Computed values

compound  symmetry  system  theory  remark  result  experiment
thallium bismuth telluride (TlBiTe2)  R-3m  (10-10)-oriented surface, 7.9 Å thick  RPBE  doubtful: the gap is so narrow that the bands may be crossed or inverted  theoretical energy band gap 0.12 eV  -
HfVTi2Si8  Cm  -  PBEsol  -  mean nearest-neighbour (NN) distance of hafnium for a coordination number of 10 2.711 Å; mean nearest-neighbour (NN) distance of vanadium for a coordination number of 10 2.612 Å  -
4Hb-tantalum diselenide  P63/mmc  -  PBE+D3(BJ)  -  lattice constant a 3.432 Å; cell length c 24.55 Å; density 8.985 g cm⁻³; avg. NN distance r_NN 2.595 Å; average spacing between neighboring layers 6.139 Å  a = 3.46, c = 25.188 Å (4Hb); TaSe2 (2H, P63/mmc): density = 8.669 g/cm³
HfZrO4  P-4m2  neutral Hf vacancy, 24-atom cell  HSE06@PBE  -  theoretical largest E_g near the Fermi energy 3.208 eV; theoretical energy gap between occupied and unoccupied states 1.433 eV; total magnetic moment per cell 4 μB; maximum local spin moment 0.409 μB  -
PdNi4 (10-11)  R-3m  8.9 Å thick  PBE  -  total magnetic moment per atom 0.62 Bohr magnetons per atom  -
Sr3As4 (010)  Fdd2  4.4 Å thick  HSE06@PBE  -  electron affinity 2.10 eV  -
TaW3Si8  Fmmm  Al substituting for Si (next to 5 Si, 1 Ta and 4 W), 1 in every 16 substituted  r2SCAN  -  DOS within ~0.4 eV of E_F 0.237 states/eV per atom  -
GeSi2C2Sn  P3m1  N substituting for C (next to 1 Si), 25% N-doped  PBE  -  lattice constant a 3.402 Å; cell length c 10.13 Å; d_avg (doped site to nearest atom) 1.744 Å; ΔV_atom/V_atom 7.200 %  -
cuprous chromite (CuCrO2)  C2/m  -  LAK  -  maximum local spin moment 2.822 μB  CuCrO2 (R-3m): ordered moment = 2.8 μB (single crystal, for Cr, 5 K, neutron diffraction)
antimony telluride (Sb2Te3)  Immm  -  r2SCAN  -  DOS within ~0.4 eV of E_F 0.558 states/eV per atom  -
MgZnCl4  -  sheet  PBEsol  -  E_vac − E_VBM 7.95 eV  -
CoZn (10-10)  P63/mmc  9.0 Å thick  WC  doubtful: it includes the strain energy of another functional's geometry  γ_surf 1.78 J/m2  -
In2AlSb2As  P3m1  neutral interstitial O atom, 24-atom cell, μ_i = μ_i(pure element)  PBEsol  -  E_form -2.19 eV  -
A15 Nb3Ir  -  W substituting for Nb, 1 in every 24 substituted  r2SCAN  -  DOS within ~0.4 eV of E_F 0.682 states/eV per atom  -
CaCd2As2 (11-20)  P-3m1  4.4 Å thick  PBEsol  -  theoretical energy band gap 1.09 eV  -
boron phosphide (BP)  -  Al substituting for B in a sheet, 1 in every 16 substituted  PBE  -  E_vac − E_VBM 5.30 eV  -
berndtite (tin disulfide)  P-3m1  two-dimensional (2D) nanosheet, 2-layer  LDA  -  electron affinity 5.57 eV  SnS2 (P-3m1): electron affinity = 4.16 eV (single crystal, 300 K, slight surface contamination, possible band bending, XPS and IPES)
Hf3TaSe7Te  P3m1  Sb substituting for Ta, 1 in every 4 substituted  rVV10  -  DOS within ~0.4 eV of E_F 0.213 states/eV per atom  -
rock-salt HfC  Fm-3m  (001) surface, 11.5 Å film  rev-vdW-DF2  -  theoretical energy band gap 0.00 eV  -
PbSi4C5  R3m  neutral Pb-on-Si antisite (site 4 of 4), 30-atom cell, μ_i = μ_i(pure element)  PBE  -  E_form 3.85 eV  -
zinc-blende gallium nitride (110)  F-43m  11.1 Å thick  r2SCAN  -  γ_surf 2.02 J/m2  -
BaSrHf2O6  Imm2  F substituting for O (site 2 of 3), 16.7% F-doped  PBEsol  -  theoretical largest E_g near the Fermi energy 3.918 eV; theoretical energy gap between occupied and unoccupied states 0.000 eV  -
Hf3ZrS2Se4Te2  -  two-dimensional (2D) nanosheet  rev-vdW-DF2  doubtful  E_vac − E_VBM 5.01 eV  -
Na2CuF4 (010)  P21/c  13.8 Å thick  MACE-MPA-0 (machine-learned potential)  -  γ_surf 0.51 J/m2  -
B2 CoFe  Pm-3m  -  PBEsol  -  DOS within ~0.2 eV of E_F 0.726 states/eV per atom; spin polarization near the Fermi level -60.66 %; maximum local spin moment 2.725 μB  ordered moment = 2.9 μB (for Fe)
InAl2N3  Cm  neutral In vacancy (site 2 of 2), 36-atom cell, μ_i = μ_i(pure element)  PBE  doubtful  E_form 5.73 eV  -
Zr6CN5  P-3m1  neutral N vacancy (site 1 of 3), supercell of 36 atoms  PBEsol  -  DOS within ~0.4 eV of E_F 0.290 states/eV per atom  -
ordered Ta0.5Nb0.5Al3  C2/m  -  SevenNet-0 (machine-learned potential)  -  bulk modulus B 128 GPa  -
HgZnSeTe  Pmm2  -  PBE  -  theoretical energy gap between occupied and unoccupied states 0.000 eV  -
Si3GeSn2  Imm2  Co substituting for Si (next to 4 Sn), 1 in 15  RPBE  doubtful: it includes the strain energy of another functional's geometry  energy of substitution 1.90 eV  -
ordered In0.5Ga0.5As  Cm  -  PBE+D3(BJ)  -  theoretical energy gap between occupied and unoccupied states 0.000 eV  -
ordered InP0.2As0.8 (11-20)  R3m  8.6 Å thick  PBEsol  -  E_vac − E_VBM 4.98 eV  -